First-principles data

crystal  space group  system  lab value  functional  calculated direct band gap [eV]
InAlO3  P63/mmc  on the lattice of InGaO3  -  GW (G0W0@PBE)  3.412
K8SeO3  Pm-3m  -  -  PBE+D3(BJ)  1.576
W2MoS3Se3  -  atomically thin sheet  -  PBEsol  1.652
PbAl2HfO6  P4/mmm  at 2 GPa  -  r²SCAN  3.520
h-BN-type MgO  -  -  MgO (rock-salt, Fm-3m): band gap 7.8 eV (approximate)  PBE0@PBE  5.709
InY2AlN4  P-4m2  +0.5% uniaxial strain along [100]  -  HSE06@PBE  1.813
GeHfO3  Pm-3m  -  -  HSE06  2.905
InAlP2  P3m1  -  Al0.5In0.5P (alloy, F-43m): smallest direct gap 2.69 eV (film, 5 K)  PBE  1.302
Na2PdC2  P-3m1  -1.2% biaxial strain in the (0001) plane  unstrained Na2PdC2 (P-3m1): smallest direct gap 2.09 eV (powder, diffuse reflectance)  PBEsol  0.797
CsRbLi4I6  C2/m  -  -  HSE06@PBE  4.462
GeBi4Te7  P-3m1  at 2 GPa  GeBi4Te7 (layered, alternating Bi2Te3 quintuple and GeBi2Te4 septuple layers, PbBi4Te7 type, P-3m1) at ambient pressure: band gap 0.17 eV (single crystal, 23 K, ARPES)  r²SCAN  0.464
wurtzite InN  -  -1% uniaxial strain along [0001]  unstrained InN (P63mc): band gap 0.7 eV (photoluminescence)  HSEsol  0.731
HfZrNi2Sn2  R3m  +3% biaxial strain in the (11-20) plane  -  GW (G0W0@PBE)  0.840
cubic ZnSe  -  +2% uniaxial strain along [111]  unstrained ZnSe (F-43m): band gap 2.8 eV (bulk)  GLLB-SC  2.226
NbOCl3  P-421m  -  -  HSE06@PBE  4.584
Al2AsSb  C222  -3% uniaxial strain along [100]  -  PBE  1.157
α-B  -  -3% uniaxial strain along [1-100]  B (amorphous): smallest direct gap 2.08 eV (298 K, onset of direct absorption, tentative assignment, 0.37 um film, optical absorption)  PBE0@PBE  2.792
HgMg7S6Se2  Cm  -  -  HSE06  2.838
BSb  -  atomically thin sheet, +1.2% biaxial strain in its plane  -  HSE06  0.600
HfZrTi2O8  P2  -  -  HSE06  4.420
MgI2  R-3m  -  -  GW (G0W0@PBE)  5.320
Na2Sb2TeSe3  Pm  -3% biaxial strain in the (001) plane  -  HSE06@PBE  1.628
Mo2S3Se  P3m1  +3.6% uniaxial strain along [11-20]  -  PBE0@PBE  2.437
In2AlAs3  Cc  on the lattice of In2AlP3  -  RPBE  1.135
thortveitite-type Y2Si2O7  -  +1% uniaxial strain along [001]  -  HSE06  6.561
Te-I  -  -  band gap 0.32 eV (trigonal, quoted from earlier literature)  HSE06  0.618
CuAu-ordered Ga2AsSb  P-4m2  -  GaAs0.5Sb0.5 (alloy, F-43m): band gap 0.81 eV  HSE06+D3(BJ)  0.692
Sr3SiSe  P3m1  -  -  revPBE  0.708
Zn6STe5  Cm  +2% biaxial strain in the (010) plane  -  PBE  0.591
BaSrTiZrO6  Pmmm  -  -  LDA  2.331
Al3GaAs4  P-43m  +3% biaxial strain in the (111) plane  unstrained Ga0.25Al0.75As (alloy, F-43m): smallest direct gap 2.42 eV (300 K, Schottky barrier photoresponse)  PBEsol+D3(BJ)  0.595
WMoS4  -  sheet, +3% uniaxial strain in its plane, at right angles to a shortest lattice vector  -  PBEsol  1.679